Crystal & Symmetry & Case & Functional & Volume per atom [Å3/atom] & measured \\
\hline
BaPbTi2O6 & I4mm & +2% biaxial strain in the (110) plane & PBE & 14 & - \\
cubic SrHfO3 & Pm-3m & - & SevenNet-l3i5 (machine-learned potential) & 14 & - \\
GaAl$_2$As$_3$ & Imm2, No. 44 & -2.4% uniaxial strain along [100] & PBEsol & 23 & - \\
GeZr$_3$O$_8$ & C222, No. 21 & - & PBEsol & 13 & GeZr3O8 (I-42m): volume = 10.91 Å³/atom (diffraction) \\
TiNbCSi & R3m, No. 160 & - & r2SCAN & 14 & - \\
Ti2C & Fd-3m & -0.5% biaxial strain in the (001) plane & GFN1-xTB (tight binding) & 13 & - \\
Ge4SSe3 & Pm & - & rev-vdW-DF2 & 23 & - \\
In4AlGaSe3S3 & Cm & -2% biaxial strain in the (001) plane & PBE+D3(BJ) & 24 & - \\